DFT-PBEsol gives substitutional Ag on the Pb site in Cs2PbCrCl6 (I4/m, tetragonal) (1 in every 4 substituted) a lattice constant a of 7.385 Å, a lattice constant c of 10.38 Å, a mean distance from the doped site to its 6 nearest neighbours of 2.763 Å and a change in volume per atom of -2.897 %.

DFT-r2SCAN predicts that Ir2RhAl8 (Immm) has a lattice constant a of 3.972 Å, a lattice constant b of 7.189 Å, a lattice constant c of 11.47 Å, a density of 7.130 g/cm³, a mean distance to the nearest neighbour of 2.589 Å and a shortest distance between two atoms of 2.580 Å.

DFT-r2SCAN predicts that Rh2Cu5 (P-1) has a lattice constant a of 4.451 Å, a lattice constant b of 6.136 Å and a lattice constant c of 6.751 Å.

DFT-HSE06 predicts that rutile TiO2 (P42/mnm) has a lattice constant a of 4.581 Å, a lattice constant c of 2.944 Å, a density of 4.293 g/cm³, a mean distance to the nearest neighbour of 1.939 Å and a mean distance from Ti to its 6 nearest neighbours of 1.952 Å. As measured, TiO2 (P42/mnm) has a = 4.593 Å (rutile) and a density of 4.17 g/cm³ (rutile).

DFT-r2SCAN predicts that Bi substituting for Zn in KLiZnO2 (C2/m) (1 in 6) has a lattice constant a of 11.11 Å, a lattice constant b of 3.371 Å, a lattice constant c of 8.345 Å, a mean distance from the doped site to its 4 nearest neighbours of 2.405 Å and a change in volume per atom of 7.430 %.

DFT-r2SCAN gives ZrNi5Al4 (P4/mmm, tetragonal) a lattice constant a of 2.899 Å and a lattice constant c of 14.96 Å.

DFT-r2SCAN predicts that Ge2Si9C (Cm) has a lattice constant a of 6.487 Å, a lattice constant b of 11.25 Å and a lattice constant c of 6.489 Å.

DFT-r2SCAN gives substitutional Cd on the Sn site (10-fold site) in Pt2Sn3 (P6_3/mmc, hexagonal) (doped with 16.7% cadmium) a lattice constant a of 4.310 Å, a lattice constant c of 13.29 Å, a mean distance from the doped site to its 10 nearest neighbours of 3.033 Å and a change in volume per atom of -1.043 %.

DFT-r2SCAN gives Ti substituting for Nb (site 3 of 3) in TaNb3P4 (Cm) (16.7% Ti) a lattice constant a of 11.89 Å, a lattice constant b of 3.328 Å, a lattice constant c of 6.662 Å, a mean distance from the doped site to its 6 nearest neighbours of 2.520 Å and a change in volume per atom of -0.404 %.

DFT-r2SCAN predicts that substitutional Sb on the As site in KNa2AsI6 (R3, rhombohedral) (1 in every 4 substituted) has a lattice constant a of 7.994 Å, a lattice constant c of 21.91 Å, a mean distance from the doped site to its 6 nearest neighbours of 3.049 Å and a change in volume per atom of 1.189 %.

DFT-r2SCAN predicts that HfCrAl4 (Pmma) has a lattice constant a of 7.604 Å, a lattice constant b of 3.966 Å and a lattice constant c of 6.578 Å.

DFT-r2SCAN predicts that Pt substituting for Ir (11-fold site) in Zr2Ir3In2 (R-3m) (16.7% Pt) has a lattice constant a of 4.611 Å, a lattice constant c of 21.97 Å, a mean distance from the doped site to its 11 nearest neighbours of 2.914 Å and a change in volume per atom of 0.898 %.

DFT-r2SCAN predicts that substitutional Sn on the Sc site in orthorhombic perovskite ScAlO3 (1 in every 8 substituted) has a lattice constant a of 5.242 Å, a lattice constant b of 7.242 Å, a lattice constant c of 4.962 Å, a mean distance from the doped site to its 8 nearest neighbours of 2.374 Å and a change in volume per atom of 1.458 %.

DFT-r2SCAN predicts that substitutional Ga on the Al site in Ca2Cu4Zn3Al (P-4m2, tetragonal) (1 in every 4 substituted) has a lattice constant a of 4.106 Å, a lattice constant c of 10.30 Å, a mean distance from the doped site to its 8 nearest neighbours of 2.704 Å and a change in volume per atom of 0.002 %.

DFT-r2SCAN predicts that substitutional As on the Se site in Sr2Cu2ZnO2Se2 (I4/mmm, tetragonal) (doped with 25% arsenic) has a lattice constant a of 4.049 Å, a lattice constant c of 18.51 Å, a mean distance from the doped site to its 4 nearest neighbours of 2.410 Å and a change in volume per atom of 0.281 %.

DFT-r2SCAN gives substitutional Cu on the Pb site in PbCd3SSe3 (Pmm2, orthorhombic) (1 in every 4 substituted) a lattice constant a of 4.313 Å, a lattice constant b of 8.767 Å, a lattice constant c of 6.117 Å, a mean distance from the doped site to its 4 nearest neighbours of 2.428 Å and a change in volume per atom of -4.542 %.

DFT-r2SCAN gives substitutional Ti on the W site in HfTaW2Si2 (Fmm2, orthorhombic) (doped with 25% titanium) a lattice constant a of 5.043 Å, a lattice constant b of 8.775 Å, a lattice constant c of 8.547 Å, a mean distance from the doped site to its 15 nearest neighbours of 3.003 Å and a change in volume per atom of 0.938 %.

DFT-r2SCAN predicts that CsCl-type NiAl has a lattice constant a of 2.861 Å. Experiment gives NiAl (Pm-3m) a = 2.887 Å (B2 (CsCl type), stoichiometric).

DFT-r2SCAN gives rock-salt SnTe (Fm-3m) a lattice constant a of 6.370 Å. As measured, SnTe (Fm-3m) has a = 6.28 Å (cubic).

DFT-r2SCAN predicts that Cu7GaAl4 (P-1, triclinic) has a lattice constant a of 4.644 Å, a lattice constant b of 5.182 Å and a lattice constant c of 6.504 Å.

DFT-r2SCAN gives Y2Sc6O (Fm-3m) a lattice constant a of 9.477 Å.

DFT-r2SCAN predicts that Zr4AuIn3 (P4/mmm, tetragonal) has a lattice constant a of 3.134 Å, a lattice constant c of 17.33 Å, a density of 8.839 g/cm³, a mean distance to the nearest neighbour of 3.076 Å and a shortest distance between two atoms of 2.978 Å.

DFT-HSE06 predicts that Ru substituting for Cu in CuBC4N4 (P-43m) (1 in 4) has a lattice constant a of 5.472 Å, a mean distance from the doped site to its 4 nearest neighbours of 2.091 Å and a change in volume per atom of 1.918 %.

DFT-r2SCAN gives substitutional Hg on the Zn site in chalcopyrite ZnSiP2 (1 in every 10 substituted) a lattice constant a of 5.402 Å, a lattice constant c of 10.49 Å, a mean distance from the doped site to its 4 nearest neighbours of 2.505 Å and a change in volume per atom of 1.139 %.

DFT-r2SCAN gives substitutional Al on the In site in BaCu3InS4 (Ama2, orthorhombic) (1 in every 4 substituted) a lattice constant a of 10.52 Å, a lattice constant b of 10.73 Å, a lattice constant c of 6.632 Å, a mean distance from the doped site to its 4 nearest neighbours of 2.283 Å and a change in volume per atom of -1.422 %.

DFT-PBEsol predicts that a (10-11) film of Au4InGa2 (about 11 Å thick (on the ordered crystal's own axes)) has a lattice constant a of 4.238 Å, a lattice constant b of 18.16 Å, a mean distance to the nearest neighbour of 2.590 Å and a height between the outermost atoms of 9.196 Å.

DFT-r2SCAN gives substitutional As on the Si site in Ti3SiO (Cmcm, orthorhombic) (1 in every 6 substituted) a lattice constant a of 3.182 Å, a lattice constant b of 10.31 Å, a lattice constant c of 7.932 Å, a mean distance from the doped site to its 8 nearest neighbours of 2.588 Å and a change in volume per atom of 0.424 %.

DFT-r2SCAN gives substitutional Cd on the Pt site in L11 PtCu (doped with 12.5% cadmium) a lattice constant a of 2.741 Å, a lattice constant c of 12.77 Å, a mean distance from the doped site to its 12 nearest neighbours of 2.713 Å and a change in volume per atom of 1.718 %.

DFT-PBEsol predicts that substitutional Eu on the La site in NaLaS2O8 (P-1, triclinic) (1 in every 4 substituted) has a lattice constant a of 6.394 Å, a lattice constant b of 6.708 Å, a lattice constant c of 7.069 Å, a mean distance from the doped site to its 10 nearest neighbours of 2.543 Å and a change in volume per atom of -1.114 %.

DFT-r2SCAN predicts that Sn substituting for Si in Zr2Ge3SiN8 (R3m) (1 in 4) has a lattice constant a of 6.026 Å, a lattice constant c of 15.10 Å, a mean distance from the doped site to its 3 nearest neighbours of 2.054 Å and a change in volume per atom of -1.332 %.

DFT-r2SCAN gives substitutional Zn on the Al site (8-fold site) in BaGa4Al3 (P4/mmm, tetragonal) (doped with 4.17% zinc) a lattice constant a of 4.699 Å, a lattice constant c of 7.784 Å, a mean distance from the doped site to its 8 nearest neighbours of 2.636 Å and a change in volume per atom of -0.414 %.

DFT-r2SCAN predicts that substitutional Pb on the Ta site (site 2 of 2) in SrTa4O11 (P6_322, hexagonal) (1 in every 8 substituted) has a lattice constant a of 6.348 Å, a lattice constant c of 12.40 Å, a mean distance from the doped site to its 6 nearest neighbours of 2.131 Å and a change in volume per atom of 2.345 %.